Computed values

DFT-HSE06 gives Cs4Mg3Cl10 (Cmce) a calculated VBM–CBM gap of 6.55 eV.
an optimally tuned hybrid with spin-orbit coupling gives Cu2MgSnTe4 (I-42m) a calculated VBM–CBM gap of 0.92 eV.
r2SCANh predicts that Ag7Cd4ZnSi4S16 (P1) has a calculated VBM–CBM gap of 0.00 eV.
DFT-HSE06 predicts that PdSnF6 (R-3) has a calculated VBM–CBM gap of 4.23 eV.
DFT-HSE06 predicts that ZnCoSi2O6 (C2/c) has a calculated VBM–CBM gap of 4.68 eV.
DFT-HSE06 gives Y16MnW7O48 (P1) a calculated VBM–CBM gap of 1.97 eV.
DFT-r2SCAN gives SrCa2As2 (P-3m1) a calculated VBM–CBM gap of 1.91 eV.
DD-r2SCANH predicts that C4N6 (Cmce) has a calculated VBM–CBM gap of 4.96 eV.
DFT-HSE06 gives GaSiO3 (I4_1/a) a calculated VBM–CBM gap of 4.40 eV.
DFT-r2SCAN gives K2P2S6 (Immm) a calculated VBM–CBM gap of 1.99 eV.
r2SCAN+rVV10 predicts that CsAlSe2 (C2/c) has a calculated VBM–CBM gap of 3.13 eV.
DFT-HSE06 gives Bi2O2(SO3) (Pc) a calculated VBM–CBM gap of 4.01 eV.
DFT-HSE06 predicts that Bi12SnO20 (I23) has a calculated VBM–CBM gap of 3.64 eV. Experimentally, it has a band gap of 2.86 eV (powder, 295 K, diffuse reflectance).
DFT-r2SCAN predicts that HgBeSe2 (I-42d) has a calculated VBM–CBM gap of 1.37 eV.
DFT-r2SCAN gives Zn(BF4)F (C2/c) a calculated VBM–CBM gap of 5.99 eV.
DFT-HSE06 predicts that Ba2MgMoO6 (Fm-3m) has a calculated VBM–CBM gap of 3.47 eV. Experimentally, it has a band gap of 2.7 eV (powder, diffuse reflectance).
DFT-HSE06 gives Cs4SrSn3Se9 (R3) a calculated VBM–CBM gap of 2.62 eV.
DFT-HSE06 predicts that CdGa4As4S (R3m) has a calculated VBM–CBM gap of 1.13 eV.
r2SCANh gives NiWO4 (P2/c) a calculated VBM–CBM gap of 3.57 eV. When NiWO4 (P2/c) is measured, the band gap is 2.97 eV (wolframite).
DFT-HSE06 gives MnPSe3 (C2/m) a calculated VBM–CBM gap of 2.26 eV. As measured, MnPSe3 (R-3) has an optical gap of 2.5 eV.
DFT-r2SCAN gives Sc2Ta3Ge4 (P2_1/c) a calculated VBM–CBM gap of 0.00 eV.
GW (G0W0 from r2SCAN) predicts that elpasolite Cs2NaSmF6 (remark: 4f levels left out) has a calculated VBM–CBM gap of 11.19 eV.
DFT-HSE06 gives Ta6Nb3Te2S3 (P21/m) a calculated VBM–CBM gap of 0.00 eV.
r2SCANh gives hexagonal delafossite CuScO2 a calculated VBM–CBM gap of 3.36 eV. When CuScO2 (phase not stated) is measured, the optical gap is 3.3 eV.